According to MACE-MPA-0 (machine-learned potential), Au$_5$Cr (Cmmm) (ε$_{biax}$ = -2.25% in the (001) plane) has a volume of 17.6 Å³/atom.
According to SCAN, IrMo (P4/mmm) has a volume of 14.4 Å³/atom. When IrMo (Pmma) is measured, the volume is 14.64 Å³/atom (diffraction).
At the HSE06 level, MgCd3S2Se2 (R3m) shows a volume of 26.5 Å³/atom.
At the r2SCAN level, Be$_2$TeO (P-4m2) shows a volume of 13.6 Å³/atom.